DFT results

We ran AM05 on SrSnF4 [No. 166] and found that its calculated widest DOS gap near the Fermi level E_F is 3.576 eV and its calculated occupied-unoccupied gap is 3.576 eV.
We ran HSEsol on molybdenite (MoS2) [No. 194] and found that its calculated widest DOS gap near the Fermi level E_F is 1.308 eV and its calculated occupied-unoccupied gap is 1.308 eV.
We ran r²SCAN on Ga substituting for Cd (site 4 of 4) in Cd4Zn4Se3Te5 [Pm] (12.5% Ga) and found that its calculated widest DOS gap near the Fermi level E_F is 0.495 eV and its calculated occupied-unoccupied gap is 0.000 eV.
We ran HSE06@PBE on hexagonal CdS and found that its calculated widest DOS gap near the Fermi level E_F is 2.144 eV and its calculated occupied-unoccupied gap is 2.144 eV. In the lab, it shows a band gap of 2.42 eV.
We ran PBE0 on neutral V_N (next to 1 Ga) in ordered Sr3Al0.5Ga0.5N3 [No. 174] (28-atom supercell) and found that its calculated widest DOS gap near the Fermi level E_F is 1.214 eV and its calculated occupied-unoccupied gap is 0.000 eV.
When neutral V_Hf in Hf2ZrSe6 [No. 148] (36-atom supercell) is calculated with optB86b-vdW, the calculated widest DOS gap near the Fermi level E_F is 0.355 eV and the calculated occupied-unoccupied gap is 0.000 eV.
When As substituting for S in KYS2 [R-3m] (12.5% As) is calculated with r²SCAN, the calculated widest DOS gap near the Fermi level E_F is 1.742 eV and the calculated occupied-unoccupied gap is 0.000 eV. As measured, KYS2 (R-3m) has a band gap of 4.01 eV (doped, band edge in photoluminescence excitation).
We ran HSE06@PBE on ilmenite-type LiAsO3 [No. 148] and found that its calculated widest DOS gap near the Fermi level E_F is 5.793 eV and its calculated occupied-unoccupied gap is 5.793 eV.
When BAlSbAs [P1] is calculated with PBE0, the calculated widest DOS gap near the Fermi level E_F is 1.260 eV and the calculated occupied-unoccupied gap is 1.260 eV.
We ran LAK on B_Si in GeSiN2O [No. 4] (doped with 16.7% boron) and found that its calculated widest DOS gap near the Fermi level E_F is 4.083 eV and its calculated occupied-unoccupied gap is 0.160 eV.
When neutral As_P (site 3 of 4) in ordered In0.8Ga0.2P0.8As0.2 [No. 8] (30-atom supercell) is calculated with PBE0, the calculated widest DOS gap near the Fermi level E_F is 1.437 eV and the calculated occupied-unoccupied gap is 1.437 eV.
When Ga substituting for Zn in LiZnP [F-43m] (6.25% Ga) is calculated with GGA-PBEsol (remark: doubtful: the moment doesn't fit the electron count, so bands are partly filled on this k-mesh), the calculated widest DOS gap near the Fermi level E_F is 1.102 eV and the calculated occupied-unoccupied gap is 0.000 eV. Measurements on undoped LiZnP (F-43m) find a band gap of 2.04 eV (optical measurement at room temperature).
When Ag_Cd in HCdOCl [No. 186] (1 in every 8 substituted) is calculated with r²SCAN, the calculated widest DOS gap near the Fermi level E_F is 2.017 eV and the calculated occupied-unoccupied gap is 0.000 eV.
When Sb_Si (site 1 of 2) in ordered Ge0.25Si0.75O2 [No. 5] (1 in every 12 substituted) is calculated with r2SCAN+D3(BJ), the calculated widest DOS gap near the Fermi level E_F is 2.312 eV and the calculated occupied-unoccupied gap is 1.282 eV.
We ran PBEsol+U on PbLa2TiO6 [No. 148] and found that its calculated widest DOS gap near the Fermi level E_F is 2.219 eV and its calculated occupied-unoccupied gap is 2.219 eV.
When AlN is calculated with PBE0@PBE, the calculated widest DOS gap near the Fermi level E_F is 6.263 eV and the calculated occupied-unoccupied gap is 6.263 eV. Measurements on it find a band gap of 6.2 eV (2H, direct).
When Hg_Ga in ordered Ga0.5Al0.5N [No. 26] (1 in every 8 substituted) is calculated with B3LYP, the calculated widest DOS gap near the Fermi level E_F is 2.816 eV, the calculated occupied-unoccupied gap is 0.977 eV, the net magnetic moment of the simulation cell (spin only) is 1 μ_B and the maximum local spin moment is 0.252 μ_B.
When a neutral Co vacancy in Co3Zn2O8 [P63mc] (26-atom cell) is calculated with r2SCANh (remark: doubtful), the calculated widest DOS gap near the Fermi level E_F is 0.415 eV and the calculated occupied-unoccupied gap is 0.415 eV.
We ran LAK on ordered Zr0.75Ti0.25O2 [No. 121] and found that its calculated widest DOS gap near the Fermi level E_F is 4.034 eV and its calculated occupied-unoccupied gap is 4.034 eV.
When neutral V_Se in ordered AlSe0.5S0.5 [No. 187] (32-atom supercell) is calculated with LDA, the calculated widest DOS gap near the Fermi level E_F is 0.770 eV and the calculated occupied-unoccupied gap is 0.770 eV.
When neutral S_i in ordered SrSe0.75S0.25 [No. 221] (32-atom supercell) is calculated with PBE0@PBE, the calculated widest DOS gap near the Fermi level E_F is 3.859 eV and the calculated occupied-unoccupied gap is 3.859 eV.
When neutral O_i in ordered WSe0.25Te1.75 [No. 8] (24-atom supercell) is calculated with vdW-DF-cx, the calculated widest DOS gap near the Fermi level E_F is 0.730 eV and the calculated occupied-unoccupied gap is 0.730 eV.
When ZrP2O7 [Pa-3] is calculated with GGA-PBE, the calculated widest DOS gap near the Fermi level E_F is 4.637 eV and the calculated occupied-unoccupied gap is 4.637 eV.
When ordered Sn0.5Ge2.5N4 [No. 166] is calculated with PBE+D3(BJ), the calculated widest DOS gap near the Fermi level E_F is 1.123 eV and the calculated occupied-unoccupied gap is 1.123 eV.